Computed values

As measured, ZnTa2O6 (Pbcn) at ambient pressure has a volume of 11.32 Å³/atom (diffraction). Calculations on monoclinic ZnTa₂O₆ (zinc tantalate) (space group C2/m) (pressure: 20 GPa) with DFT-PBEsol yield a volume of 10.6 Å³/atom.

With DFT-PBEsol, we obtain for trigonal Ni₃AuInBi (space group P3m1) a lattice constant a of 4.423 Å, a lattice constant c of 5.419 Å, a density of 12.60 g/cm³ and a mean distance to the nearest neighbour of 2.630 Å.

Calculations on Sn2SiGe3 (space group Cm) (+1% uniaxial strain along [010]) with MS2 yield a density of states within about 0.4 eV of the Fermi level of 0.083 states/eV per atom.

With DFT-PBE, we obtain for rhombohedral YInN₂ (space group R3̄m) a bulk modulus of 156 GPa.

With HSE06@PBE, we obtain for trigonal ZnSiN₂ (zinc silicon nitride) (space group P3m1) (ε = +1.6% along [11̄00], all other strain components zero) a calculated smallest direct gap of 2.092 eV.

With DFT (r2SCAN), we obtain for monoclinic Ta₃Mo₂CrN₆ (space group C2/m) (ε_biax = -2.25% in the (001) plane) a density of states within about 0.4 eV of the Fermi level of 0.336 states/eV per atom.

With DFT-PBEsol, we obtain for RhAl2 (space group P4/mmm) a volume of 16.6 Å³/atom.

Calculations on trigonal W₂TeO₉ (space group P3̄m1) with HSE06@PBE yield a calculated band gap of 3.51 eV.

Calculations on vacancy-ordered double perovskite rubidium hexabromostannate (space group Fm3̄m) (ε_biax = -2.25% in the (001) plane) with DFT (r2SCAN) (remark: doubtful) yield a hole mass (harmonic mean over directions) of 1.062 m_e.

Calculations on orthorhombic CoPbH₃ (space group Cmcm) (pressure: 4 GPa) with rVV10 yield a lattice constant a of 3.280 Å, a lattice constant b of 13.37 Å, a lattice constant c of 4.903 Å, a density of 8.314 g/cm³ and a mean distance to the nearest neighbour of 1.495 Å.

With DFT-PBE, we obtain for Pb2TiSnO6 (space group P4/mmm) (remark: without LO-TO splitting) a highest zone-center phonon frequency of 697 cm-1.

With DFT-PBE, we obtain for orthorhombic CoPdGe₂ (space group Pmn2₁) (uniaxial [100] strain of +1.5%) a density of states within about 0.2 eV of the Fermi level of 0.357 states/eV per atom.

With PBE+D3(BJ), we obtain for VPtS2Se2 (space group P-3m1) a formation energy of -0.55 eV/atom.

With DFT (r2SCAN), we obtain for rhombohedral Ni₃Cu₃Sn₂ (space group R3m) (pressure: 1.5 GPa) a density of states within about 0.2 eV of the Fermi level of 0.429 states/eV per atom.

Calculations on MnAl (space group Pm-3m) (on the lattice of MnPt) with PET-OMat-S (machine-learned potential) (remark: without LO-TO splitting) yield a highest zone-center phonon frequency of 242 cm-1.

With optB86b-vdW, we obtain for hexagonal WS₂ (tungsten disulfide) (space group P6₃/mmc) (ε_biax = -2.4% in the (0001) plane) a lowest optical phonon at the zone centre (negative if imaginary) of 26.16 cm⁻¹.